{"compound": "In3Ga2AlN6", "space_group": "Cm", "method": "GFN1-xTB (tight binding)", "bulk modulus B0 [GPa]": 87}
{"compound": "orthorhombic VNb2TaO8", "space_group": "Cmm2, no. 35", "method": "r2SCAN", "magnetic moment [Bohr magnetons per atom]": 0.3}
{"compound": "rock-salt TiO", "method": "PBEsol", "atomic volume [Å³ per atom]": 9, "observed": "volume 9.89 Å³/atom (diffraction)"}
{"compound": "trigonal WSnSe4", "space_group": "P3m1, no. 156", "method": "r²SCAN+rVV10", "unit-cell parameter a [angstrom]": 3.617, "c-axis lattice parameter [angstrom]": 12.53, "density [g/cc]": 7.234, "mean nearest-neighbour distance [angstrom]": 2.620}
{"compound": "TiNbCo4", "space_group": "F-43m", "system": "-3% biaxial strain in the (110) plane", "method": "PET-MAD-S 1.6 (machine-learned potential)", "strain-induced change in total energy [meV atom⁻¹]": 28.18, "mean in-plane stress σ∥ (positive = tensile) [GPa]": -13.24}
{"compound": "orthorhombic NbW3C4", "space_group": "Imm2, no. 44", "method": "PBE", "electronic DOS in a window of about ±0.2 eV centered on the Fermi energy [states/eV per atom]": 0.392}
{"compound": "rhombohedral SnGeSSe", "space_group": "R3m, no. 160", "method": "PBE", "enthalpy of formation [eV per atom]": -0.3}
{"compound": "trigonal ZrSn3Se8", "space_group": "P-3m1, no. 164", "system": "+1.5% biaxial strain in the (0001) plane", "method": "rVV10", "unit-cell parameter a [angstrom]": 3.959, "c-axis lattice parameter [angstrom]": 24.06, "density [g/cc]": 5.487, "mean nearest-neighbour distance [angstrom]": 2.782, "shortest center-to-vertex distance in the Se coordination polyhedron [angstrom]": 2.754, "longest Se–neighbour distance in the first coordination sphere [angstrom]": 2.792}
{"compound": "MgCu2Se2", "space_group": "P-4m2", "system": "-0.5% uniaxial strain along [100]", "method": "rSCAN", "remark": "doubtful: the gap is so narrow that the bands may be crossed or inverted", "theoretical lowest direct band-gap energy E_dir [eV]": 0.132}
{"compound": "trigonal Nb2C", "space_group": "P-3m1, no. 164", "system": "+0.75% shear strain between [11-20] and [0001]", "method": "PET-OMAD-S (machine-learned potential)", "strain-induced change in total energy [meV atom⁻¹]": 0.102, "σ_shear [GPa]": 0.274}
{"compound": "gamma-TiAl", "space_group": "P4/mmm", "method": "optB88-vdW", "enthalpy of formation [eV per atom]": -0.4, "observed": "formation enthalpy -72.7 kJ/mol"}
{"compound": "trigonal MoWAl2N4", "space_group": "P3m1, no. 156", "system": "-1.5% uniaxial strain along [0001]", "method": "SevenNet-0 (machine-learned potential)", "atomic volume [Å³ per atom]": 12}
{"compound": "trigonal PbZnSe2", "space_group": "P3m1, no. 156", "method": "GLLB-SC", "directional harmonic mean hole mass ⟨1/mh*⟩⁻¹ [mₑ]": 0.491}
{"compound": "orthorhombic Nb4CN3", "space_group": "Cmmm, no. 65", "system": "+3.38% shear strain between [001] and [010]", "method": "AM05", "electronic DOS in a window of about ±0.2 eV centered on the Fermi energy [states/eV per atom]": 0.403}
{"compound": "monoclinic PdAu4Cu3Sn4", "space_group": "C2/m, no. 12", "system": "+1.6% uniaxial strain along [010], other dimensions held", "method": "LDA", "electronic DOS in a window of about ±0.4 eV centered on the Fermi energy [states/eV per atom]": 0.322, "strain-induced change in total energy [meV atom⁻¹]": 2.921, "tension-positive uniaxial stress [GPa]": 3.193}
{"compound": "tetragonal EuNi2GaSi", "space_group": "I4mm, no. 107", "method": "PBE", "highest spin magnetic moment among all atomic sites [Bohr magnetons]": 6.443}
{"compound": "CrI2", "space_group": "P21", "system": "+3% biaxial strain in the (010) plane", "method": "HSE06", "magnetic moment [Bohr magnetons per atom]": 0.0}
{"compound": "trigonal TiSn2S3Se3", "space_group": "P3m1, no. 156", "system": "-2.4% biaxial strain in the (0001) plane, other dimensions held", "method": "LDA", "electronic DOS in a window of about ±0.2 eV centered on the Fermi energy [states/eV per atom]": 0.111}
{"compound": "TiO2-II", "space_group": "Pbcn, no. 60", "system": "-2% biaxial strain in the (100) plane", "method": "rigid-ion Morse (force field)", "strain-induced change in total energy [meV atom⁻¹]": 11.29, "mean in-plane stress σ∥ (positive = tensile) [GPa]": -8.937}
{"compound": "orthorhombic Ag3Hg3Sn2", "space_group": "Pmm2, no. 25", "method": "PBE+SOC", "remark": "doubtful: it includes the strain energy of another functional's geometry", "enthalpy of formation [eV per atom]": -0.1}
{"compound": "vacancy-ordered double perovskite Cs2TeBr6", "method": "PBEsol", "frequency of the lowest Γ-point optical mode (negative values denote imaginary frequencies) [1/cm]": 26.58, "ε∞ (isotropic average)": 4.249, "zero-frequency electronic refractive index (directional average)": 2.061, "Δn (ne − no)": 0.000}
{"compound": "monoclinic AgIn", "space_group": "C2/m, no. 12", "method": "PBEsol", "atomic volume [Å³ per atom]": 20}
{"compound": "rhombohedral HgPb", "space_group": "R-3m, no. 166", "method": "LDA", "atomic volume [Å³ per atom]": 26}
{"compound": "orthorhombic Zn3SSe2", "space_group": "Cmcm, no. 63", "method": "PBE", "enthalpy of formation [eV per atom]": -0.5}
{"compound": "trigonal ordered Ga0.5Al0.5P", "space_group": "P3m1, no. 156", "system": "on the lattice of GaAlAs2", "method": "PBE", "mean nearest-neighbour distance [angstrom]": 2.482, "avg. NN distance at the P site (4 neighbors) [angstrom]": 2.486}
{"compound": "tetragonal ordered CdTe0.5Se0.5", "space_group": "P-4m2, no. 115", "system": "-4.5% biaxial strain in the (001) plane", "method": "bond-order (force field)", "remark": "without LO-TO splitting", "highest phonon wavenumber at q = 0 (without LO–TO splitting) [1/cm]": 229}
{"compound": "HfSiO4", "space_group": "Cmmm", "method": "PBEsol", "static dielectric constant ε0": 22, "observed": "HfSiO4 (amorphous): static permittivity 15"}
{"compound": "trigonal HgMg7S6Te2", "space_group": "P3m1, no. 156", "method": "PBEsol", "density [g/cc]": 3.357, "mean nearest-neighbour distance [angstrom]": 2.492, "unit-cell parameter a [angstrom]": 4.150, "c-axis lattice parameter [angstrom]": 27.14, "avg. NN distance at the Mg site (4 neighbors) [angstrom]": 2.549}
{"compound": "trigonal RbFeMo2O8", "space_group": "P-3m1, no. 164", "system": "-1.5% uniaxial strain along [1-100]", "method": "PET-OMat-S (machine-learned potential)", "remark": "doubtful: it relaxed to a cell whose proportions differ from the given one's by over 8%", "atomic volume [Å³ per atom]": 18}
{"compound": "In2NAs", "space_group": "R3m", "system": "-1.5% biaxial strain in the (11-20) plane", "method": "PBE", "atomic volume [Å³ per atom]": 22}
{"compound": "orthorhombic BaPbSn2O6", "space_group": "Amm2, no. 38", "system": "-4.5% biaxial strain in the (100) plane", "method": "r2SCAN", "atomic volume [Å³ per atom]": 13}
{"compound": "trigonal In2O3", "space_group": "P3121, no. 152", "method": "PBE0@PBE", "theoretical band-gap energy [eV]": 2.1, "observed": "In2O3 (Ia-3): band gap 2.6 eV (298 K, indirect)"}